First-principles data

Crystal, Space group, System, Theory, Remark, Result, measured
Mo4S3Te5, Pm, -, rev-vdW-DF2, -, density of states within about 0.4 eV of the Fermi level 0.368 states/eV per atom, -
BaMnO3, P63mc, "+1.5% biaxial strain in the (0001) plane, other dimensions held", PBEsol, -, mean distance to the nearest neighbour 2.083 Å; shortest distance from Ba to its first shell of neighbours 2.821 Å; longest distance from Ba to its first shell of neighbours 3.630 Å, -
SnSiO4, F222, (001) plane strained biaxially by -2%, PBE+D3(BJ), -, computed smallest direct gap 2.459 eV, -
CeAuSb2, P4/nmm, -, SCAN, -, magnetic moment 0.14 μB per atom, "saturation moment per atom = 0.41 μB (single crystal, in a saturating field, along c, saturation magnetization near 7 T along the easy c axis)"
ScInAlN3, Imm2, -1.5% axial strain along [001] at fixed cross-section, PBEsol, -, mean distance to the nearest neighbour 2.114 Å; shortest distance from Sc to its first shell of neighbours 2.131 Å; longest distance from Sc to its first shell of neighbours 2.264 Å, -
SnSi7C5Ge3, Pm, -, PET-OMat-S (machine-learned potential), -, lowest optical phonon at the zone centre (negative if imaginary) 46.20 cm⁻¹, -
CdGe3Cu2O6, P4mm, -, LDA, doubtful: it includes the strain energy of another functional's geometry, formation energy -0.95 eV per atom, -
hcp Rh, P63/mmc, -0.5% uniaxial strain along [0001], r²SCAN, -, "density of states within about 0.2 eV of the Fermi level 1.620 states/eV per atom; energy relative to the unstrained cell 0.187 meV/atom; uniaxial stress, positive in tension -1.592 GPa", -
Zn2SSe, P3m1, -, MACE-MPA-0 (machine-learned potential), -, volume 22.0 Å³ per atom, -
Y2CoAgBi2, R3m, +1% biaxial strain in the (0001) plane, PBEsol, -, strain normal to the (0001) plane -0.781 %, -
Mg4AsCl5, P-62m, -, SevenNet-l3i5 (machine-learned potential), -, volume 25.6 Å³ per atom, -
Pt, Fm-3m, -, PBE, -, bulk modulus 246 GPa, bulk modulus = 276 GPa (fcc)